Simulation summary

* β-cristobalite-type GeO2(110) surface (No. 122), 5.4-Å-thick slab: PBE0@PBE ionization energy 9.78 eV
* MAX-phase Hf2AlC(11-20) surface, 8.1-Å-thick slab: vdW-DF3-opt2 (remark: doubtful: it includes the strain energy of another functional's geometry) surface energy σ 2.55 J/m2
* SrFeO2Cl (C2/m): r2SCAN+rVV10 (remark: not the ground state) highest spin magnetic moment among all atomic sites 3.924 Bohr magnetons
* KAg2AlF6 (No. 148), Pb_Al defect, 1/4 substitution: DFT-r2SCAN M_tot per cell 1 Bohr magnetons, highest spin magnetic moment among all atomic sites 0.164 Bohr magnetons
* YClBr2 (No. 12), Te_Br defect, 1/16 substitution: evGW@r2SCAN (remark: doubtful) theoretical largest gap near EF 3.634 eV
* Ti2RhCuAl8 (No. 123), Hg_Al defect (next to 5 Al, 2 Rh and 2 Ti), 1/16 substitution: r2SCAN+SOC (remark: doubtful: it includes the strain energy of another functional's geometry) substitutional energy 0.42 eV
* wurtz-stannite Cu2CdSiS4, Ge_S defect (site 3 of 3), 6.25% Ge substitution: DFT-PBEsol theoretical HOMO-LUMO gap 0.113 eV
* Ta3Nb2TiC6 (No. 2), neutral V_C defect (next to 3 Nb and 3 Ta), 24 atoms/cell: r2SCAN+SOC density of states within about 0.4 eV of the Fermi energy 0.324 states/eV per atom
* Hf5Te4 (No. 87), Sb_Hf defect (12-fold site), 1/15 substitution: DFT-r2SCAN a-axis length 10.84 Å, lattice constant c 3.719 Å, doped-site bond distance d_avg, averaged over the 12 nearest neighbours 3.155 Å, atomic volume change ΔΩ/Ω0 0.238 %
* CoPtCu(110) surface (No. 99), 3.8-Å-thick slab: DFT-r2SCAN average nearest-neighbor distance 2.434 Å, geometric slab thickness excluding atomic radii 2.025 Å, minimum interatomic distance 2.291 Å
* wolframite-type GaTaO4, P_O defect (next to 1 Ga and 2 Ta), 1/16 substitution: DFT-r2SCAN M_tot per cell 1 Bohr magnetons, highest spin magnetic moment among all atomic sites 0.144 Bohr magnetons
* Rh2PtIn (I4/mmm), (100) surface, 6.0 Å film: DFT-r2SCAN density of states within about 0.2 eV of the Fermi energy 1.171 states/eV per atom
* Hf4Ir4Co4Zn3In (P-43m): DFT-PBEsol density of states within about 0.4 eV of the Fermi energy 0.438 states/eV per atom, spin polarization P close to the Fermi level 20.51 %, highest spin magnetic moment among all atomic sites 0.389 Bohr magnetons
* TaSiGe2 (No. 115): DFT (LDA) density of states within about 0.4 eV of the Fermi energy 0.740 states/eV per atom
* TiVCl6 (No. 12), Zr_V defect, 1/4 substitution: DFT-r2SCAN M_tot per cell 1 Bohr magnetons, highest spin magnetic moment among all atomic sites 2.270 Bohr magnetons
* BaRuIrAs2, film with its surfaces parallel to the (100) planes, ≈8-Å-thick layer: HSEsol density of states within about 0.2 eV of the Fermi energy 0.374 states/eV per atom
* ScRhAs(10-10) surface (No. 189), 22.7-Å-thick slab: r2SCAN+SOC (remark: doubtful: it includes the strain energy of another functional's geometry) surface energy σ 1.65 J/m2
* Mg3Zr4 (P63/m), Sn substituting for Mg, 1 in 12: DFT-PBEsol density of states within about 0.4 eV of the Fermi energy 0.846 states/eV per atom
* Y5InSe4 (No. 87): DFT-HSE06 (remark: doubtful: it includes the strain energy of another functional's geometry) ΔHf -1.72 eV/atom
* BaZrO3 (I4/mcm): CHGNet 0.3.0 (machine-learned potential) (remark: doubtful) atomic volume 15.4 Å3/atom; vs experiment: BaZrO3 (Pm-3m): volume 14.73 Å³/atom (diffraction)
* Ni2AuCuSn4 (No. 164): WC density of states within about 0.2 eV of the Fermi energy 0.436 states/eV per atom
* TiRh5Zn2 (No. 139), neutral V_Rh defect (next to 8 Rh and 4 Ti), 32 atoms/cell: DFT-PBEsol density of states within about 0.4 eV of the Fermi energy 0.774 states/eV per atom
* artroeite (H2PbAlO2F3), N_O defect (3-fold site), 1/8 substitution: HISS theoretical largest gap near EF 4.170 eV, theoretical HOMO-LUMO gap 4.170 eV, M_tot per cell 1 Bohr magnetons
* Zr2TiNb2N5 (I4mm): HSE12s theoretical Eg 0.00 eV
* LiRhSe2(10-10) surface (No. 164), 16.3-Å-thick slab: DFT-HSE06 ionization energy 5.82 eV
* Nb8C3N5 (No. 38), B_C defect (site 2 of 3), 1/6 substitution: DFT-HSE06 substitutional energy 1.45 eV
* hexagonal GaS: rev-vdW-DF2 average electron effective mass 0.18 m_e
* Mn3Ni2 (P4/mmm), (110) surface, 7.8 Å film: AM05 density of states within about 0.2 eV of the Fermi energy 0.761 states/eV per atom, highest spin magnetic moment among all atomic sites 4.211 Bohr magnetons
* Mo3Cr(110) surface (No. 123), 8.7-Å-thick slab: DFT-HSE06 density of states within about 0.2 eV of the Fermi energy 0.592 states/eV per atom
* InAlAsSb (No. 156), neutral Al_As defect, supercell size: 36 atoms, reference: pure elements: BEEF-vdW (remark: doubtful) formation enthalpy 2.33 eV
* Nb3C2 (C2/m): HSE03 density of states within about 0.4 eV of the Fermi energy 0.339 states/eV per atom
* TiCu5 (No. 216), Mn_Ti defect, 1/4 substitution: DFT-PBEsol density of states within about 0.4 eV of the Fermi energy 0.584 states/eV per atom, spin polarization P close to the Fermi level -0.49 %, highest spin magnetic moment among all atomic sites 3.749 Bohr magnetons